Crystal  Space group  Case  Functional  Remark  Result  measured
Fr₂PoCl₄Br₂  I4/mmm  -  HSE12  -  electron effective mass 0.65 m0  -
A15 Mo₃Ge  -  -  HISS  -  density of electronic states g(E) within roughly 0.4 eV on either side of the Fermi level 0.374 states/eV per atom  -
MgYAl₄  P3̄m1  gold at the magnesium position (AuMg), 1 in 6  TM  -  density of electronic states g(E) within roughly 0.4 eV on either side of the Fermi level 0.442 states/eV per atom  -
SiSe2  I-42d  -  r2SCAN meta-GGA  -  mean atomic volume 26.4 Å³/atom  SiSe2 (Ibam): volume 28.28 Å³/atom (diffraction)
RhCo₃Al₄  P4/mmm  neutral hydrogen interstitial defect (Hᵢ), 32-atom cell, from the pure elements  r2SCAN meta-GGA  doubtful: the run may have ended in a false, metastable or unconverged electronic or spin state  E_form 0.39 eV  -
NbMo₃S₄Se₄  Pmm2  neutral selenium-on-molybdenum antisite defect (SeMo) (site 1 of 3), 24-atom cell  HSE12s  -  density of electronic states g(E) within roughly 0.4 eV on either side of the Fermi level 0.356 states/eV per atom  -
Cd₄S₂TeSe  I4̄  -  Stillinger-Weber (force field)  -  K_0 54 GPa  -
Ni₃AgSn₂Sb(0 1 0) slab  Cm  8.2 Å film  r2SCAN meta-GGA  -  surface formation energy 0.99 J m⁻²  -
HfTaPd₆  P6₃/mmc  neutral carbon interstitial defect (Cᵢ), 32-atom cell  HISS  -  density of electronic states g(E) within roughly 0.4 eV on either side of the Fermi level 0.225 states/eV per atom  -
WV₃Se₈  -  neutral vacancy on the vanadium sublattice (v_V) (site 3 of 3) in a sheet, 36-atom cell  DFT (PBEsol)  -  height difference Δz between the highest and lowest atoms 3.344 Å; average outward breathing displacement of the defect's nearest neighbours -0.054 Å; largest displacement of a host atom 0.108 Å  -
Sr₈MgIn₂(0 0 1) slab  Immm  16.1 Å film  r2SCAN meta-GGA  -  density of electronic states g(E) within roughly 0.2 eV on either side of the Fermi level 0.606 states/eV per atom  -
ScCr₂Ga₄(1 0 1) slab  I4/mmm  7.8 Å film  r2SCAN+rVV10  doubtful: the cells may be in different spin or electronic states, so their differences needn't come from the stated change  maximum atom-resolved spin moment 3.403 μ_B  -
Sc₄NS  C2/m  carbon at the sulfur position (CS), 1 in 6  HSE06 hybrid DFT  -  density of electronic states g(E) within roughly 0.4 eV on either side of the Fermi level 0.451 states/eV per atom  -
Hf2SnS5Se  -  In substituting for Hf (next to 6 S) in a sheet, 1 in 6  r2SCAN meta-GGA  -  theoretical maximum bandgap in the neighbourhood of the Fermi energy 1.089 eV; theoretical energy gap between occupied and unoccupied states 0.000 eV  -
Rb₃NbSeSTe₂  Cm  -  HISS  -  direction-averaged hole mass m_h (harmonic mean) 0.960 m0; VRH shear modulus G 5.25 GPa; Hill Young's modulus E_H 13.85 GPa; highest Γ-point phonon frequency of the simulation cell 465.8 cm⁻¹; E_mix (ref. Rb₃NbSe₂Te₂ and Rb₃NbS₂Te₂, both Fmm2) -1.005 meV atom⁻¹; Poisson's ratio from the Hill-averaged bulk and shear moduli 0.319  -
Ti₂Cu₃Si  P6₃/mmc  -  r2SCAN meta-GGA  -  transverse elastic wave velocity in the polycrystal 3.793 km s⁻¹; Debye temperature (elastic) 529.9 K  -
CoPd₂Ni₅  Immm  -  BEEF-vdW  -  net magnetic moment μ 0.68 μB per atom  -
RhPd3  I4/mmm  (100) surface, 7.7 Å film  HSE06 hybrid DFT  doubtful: it includes the strain energy of another functional's geometry  surface formation energy 1.75 J m⁻²  -
L10 manganese aluminum  -  tantalum at the manganese position (TaMn), 1 in 16  r2SCAN meta-GGA  -  length of lattice vector a 2.724 Å; unit-cell edge length c 3.703 Å; average distance from the dopant site to its 12 nearest neighbors 2.741 Å; ΔV_atom/V_atom 2.487 %  -
CsRbSe₆  P1  -  r2SCAN meta-GGA  -  electron effective mass 1.09 m0  -
Ti3CrN4  R-3m  -  r2SCAN meta-GGA  -  transverse elastic wave velocity in the polycrystal 5.925 km s⁻¹; Debye temperature (elastic) 927.0 K  -
α-SnO  P4/nmm  -  r2SCAN+rVV10  -  density of electronic states g(E) within roughly 0.4 eV on either side of the Fermi level 0.037 states/eV per atom  -
CsAlH2  Cmcm  (100) surface, 11.9 Å film  vdW-DF  -  ionization potential 1.85 eV  -
AlBNP  Pmc2₁  carbon at the nitrogen position (CN), 1 in 8  DFT-LDA  -  theoretical maximum bandgap in the neighbourhood of the Fermi energy 0.313 eV; theoretical energy gap between occupied and unoccupied states 0.000 eV  -
EuHg  Pm-3m  (110) surface, 13.4 Å film  r2SCAN meta-GGA  -  work function φ 2.94 eV  -
FeSi-type PdAl  -  molybdenum at the aluminum position (MoAl), 1 in 16  HSE06 hybrid DFT  -  density of electronic states g(E) within roughly 0.4 eV on either side of the Fermi level 0.226 states/eV per atom  -
TeSe₂  R3̄m  sheet, 3 layers  r2SCAN+D3(BJ)  -  cleaving energy 0.36 J m⁻²  -
MgSc₂Se(112̄0) slab  R3̄m  9.0 Å film  HSE06 hybrid DFT  doubtful: it includes the strain energy of another functional's geometry  surface formation energy 0.99 J m⁻²  -
ScPtNiGa  P63mc  (10-10) surface, 14.4 Å film  r2SCAN meta-GGA  -  work function φ 3.91 eV  -
SrMgPd4Sn2  R-3m  (11-20) surface, 9.0 Å film  DFT (PBEsol)  -  surface formation energy 1.03 J m⁻²  -
Mg₅Sc₄(1 0 1) slab  I4/mmm  8.4 Å film  DFT (PBEsol)  -  work function φ 3.50 eV  -
Ag5SbS4  Cmc21  -  DSH  -  theoretical maximum bandgap in the neighbourhood of the Fermi energy 1.816 eV; theoretical energy gap between occupied and unoccupied states 1.816 eV  band gap 1.6 eV (stephanite)